Calculated properties

Compound; Space group; Case; Functional; Volume [Å³/atom]; experimental value
stannite CuZn₂GaS₄; -; +1% uniaxial strain along [001]; PET-MAD-S 1.6+D3(BJ) (machine-learned potential); 18.8; unstrained CuZn2GaS4 (I-42m): volume 19.03 Å³/atom (299 K, diffraction)
half-Heusler ScNiSb; F-43m; -; DFT (LDA); 17.8; -
InPS₄; I4̄; at 1 GPa; DFT-PBE; 24.7; InPS4 (I-4) at ambient pressure: volume 23.87 Å³/atom (diffraction)
Fe₈Co₅Ni₃; P2/m; +0.8% biaxial strain in the (001) plane; DFT-PBE; 11.6; -
AgAlS₂; P3m1; -1% uniaxial strain along [1-100]; PBE+D3(BJ); 17.9; unstrained AgAlS2 (P3m1): volume 18.14 Å³/atom (diffraction)
PdNi₃Si₄; Pm; +1% biaxial strain in the (100) plane; DFT-PBE; 13.1; -
B₂NSb; P3m1; -; DFT-r2SCAN; 12.1; -
cubic PbTiO3; Pm-3m; started as Pm-3m; TPSS; 12.2; PbTiO3 (P4mm): volume 12.66 Å³/atom (90 K, diffraction)
BaAlGeH; P3m1; -; DFT-PBE; 21.9; volume 21.32 Å³/atom (300 K, diffraction)
Ni₄Si₂P; Pnma; -; DFT-PBE; 11.5; -
TiAsCl; P3m1; -; r2SCAN+rVV10; 21.5; -
GeS; Cmcm; -; rev-vdW-DF2; 20.2; GeS (Pnma): volume 20.54 Å³/atom (diffraction)